LiPtAu$_{2}$O$_{4}$ (lithium platinum gold oxide) (No. 12)
functional: DFT-r2SCAN
volume: 12.1 Å³ per atom

ZnMnFe2S4 (I-42m)
functional: DFT-r2SCAN
volume: 19.8 Å³ per atom

IrSeI (No. 186)
functional: r2SCAN+D4
volume: 24.9 Å³ per atom

sodium nickel dioxide (NaNiO$_{2}$) (No. 59)
functional: DFT-r2SCAN
volume: 9.8 Å³ per atom
expt.: NaNiO2 (C2/m): volume = 9.98 Å³/atom (diffraction)

rubidium tellurite (Rb$_{2}$TeO$_{3}$) (No. 164)
functional: DFT-HSE06
volume: 23.9 Å³ per atom
expt.: Rb2TeO3 (C2/m): volume = 22.73 Å³/atom (diffraction)

LiCo$_{6}$Ge$_{4}$P$_{2}$ (No. 191)
functional: DFT-PBE
volume: 12.5 Å³ per atom

Li$_{2}$CaMgF$_{6}$ (lithium calcium magnesium fluoride) (No. 148)
functional: DFT-r2SCAN
volume: 11.7 Å³ per atom

silver zinc iodide (Ag$_{2}$ZnI$_{4}$) (No. 82)
functional: DFT-PBE
volume: 37.5 Å³ per atom

Li4(HF2)F3 (P-6m2)
functional: DFT-PBE
volume: 8.5 Å³ per atom

Sr$_{3}$CaFe$_{4}$O$_{12}$ (strontium calcium iron oxide) (No. 123)
functional: DFT-r2SCAN
volume: 11.0 Å³ per atom

ThTi2H6 (R-3m)
functional: DFT-PBEsol
volume: 8.8 Å³ per atom

Ti$_{4}$Nb$_{5}$O$_{9}$ (titanium niobium oxide) (No. 47)
functional: DFT-r2SCAN
volume: 11.9 Å³ per atom

AISe (AgInSe$_{2}$) (No. 166)
functional: r2SCAN+rVV10
volume: 22.2 Å³ per atom
expt.: AgInSe2 (I-42d): volume = 27.27 Å³/atom (diffraction)

Rb$_{3}$Ba$_{2}$BiI$_{4}$ (rubidium barium bismuth iodide) (No. 166)
functional: DFT-r2SCAN
volume: 49.2 Å³ per atom

intermetallic YPt$_{2}$Be$_{2}$ (No. 139)
functional: DFT-r2SCAN
volume: 15.5 Å³ per atom

intermetallic Fe$_{3}$RuRh$_{2}$ (No. 164)
functional: DFT-r2SCAN
volume: 13.4 Å³ per atom